DFT results

crystal  space group  system  theory  remark  result  lab value
tantalum silicide (TaSi)  Immm, orthorhombic  -  r2SCAN  -  formation energy from the elements -0.49 eV atom⁻¹  -
Fe<sub>3</sub>Si (triiron silicide)  I4/mmm, tetragonal  -  r2SCAN  -  magnetic moment 1.85 μB per atom  Fe3Si (D0_3, Fm-3m): saturation moment per atom = 1.15 μB (polycrystal, 300 K, MPMS magnetometry)
iron titanium oxide (Fe<sub>8</sub>TiO<sub>14</sub>)  R3, rhombohedral  -  r2SCAN+U  -  formation energy from the elements -1.88 eV atom⁻¹  -
tantalum vanadium tungsten sulfide (Ta<sub>6</sub>V<sub>13</sub>WS<sub>38</sub>)  P-3, trigonal  -  r2SCAN  the magnetic order is undecided  maximum local magnetic moment 1.78 μ_B; net magnetization 0.16 T; absolute spin polarisation at the Fermi level 94 %  -
yttrium nickel telluride (Y<sub>3</sub>NiTe<sub>2</sub>)  C2/m, monoclinic  -  r2SCAN  -  magnetic moment 0.00 μB per atom  -
BaSrLaAlO<sub>5</sub>  Pbcm, orthorhombic  -  PBEsol ΔSCF, scaled to measurement  -  predicted lowest Ce³⁺ 4f → 5d excitation energy 2.88 eV  -
strontium ruthenium silicide (SrRu<sub>2</sub>Si<sub>2</sub>)  I4/mmm, tetragonal  -  r2SCAN  -  magnetic moment 0.00 μB per atom  -
Nb<sub>2</sub>Ga<sub>2</sub>GeSi  Pm, monoclinic  -  r2SCAN  -  average volume per atom 15.8 Å3/atom  -
Bi<sub>7</sub>RuO<sub>8</sub>(NO<sub>3</sub>)<sub>8</sub>  P2, monoclinic  -  r2SCAN+rVV10  -  magnetic moment 0.10 μB per atom  -
SrTa<sub>2</sub>O<sub>6</sub> (strontium metatantalate)  Fm-3m, cubic  -  HSE06  -  average volume per atom 13.7 Å3/atom  SrTa2O6 (Pnma): volume = 13.12 Å³/atom (diffraction)
calcium gold arsenide (Ca<sub>2</sub>AuAs<sub>2</sub>)  P-6m2, hexagonal  -  r2SCAN  -  average volume per atom 25.2 Å3/atom  -
Sn<sub>5</sub>B<sub>2</sub>O<sub>13</sub>  P2, monoclinic  -  r2SCAN  -  shear modulus 77 GPa; E 201 GPa  -
V<sub>7</sub>(BO<sub>3</sub>)<sub>8</sub>  R-3, rhombohedral  -  r2SCAN+U  -  bulk modulus B 155 GPa  -
gallium aluminum nitride (GaAlN<sub>2</sub>)  I-42d, tetragonal  -  HSE06 with spin-orbit coupling where it matters, over all directions  -  average electron effective mass 0.27 m0  -
magnesium nickel rhodium silicide (Mg<sub>6</sub>Ni<sub>13</sub>Rh<sub>3</sub>Si<sub>7</sub>)  R3m, rhombohedral  (0001) face, spin-unpolarized  r2SCAN  -  surface energy per unit area 1.74 J/m2  -
sodium lithium aluminum telluride (NaLiAl<sub>2</sub>Te<sub>4</sub>)  I-42m, tetragonal  -  r2SCAN+rVV10  -  density 3.90 g/cm3; energy above the convex hull of competing phases 57 meV atom⁻¹; cohesive energy (E<sub>coh</sub>) 3.28 eV atom⁻¹  -